## CoNi₃ (space group P6̄m2)
HSEsol results
remark: doubtful: the cells may be in different spin or electronic states, so their differences needn't come from the stated change
net moment: 1.10 μB per atom
experiment: CoNi3 (alloy, Fm-3m): saturation moment per atom 0.9625 μB (magnetic induction)

## Fe₃Co₄Pt (space group I4/mmm)
r2SCAN results
lattice constant a: 3.988 Å
lattice constant c: 11.98 Å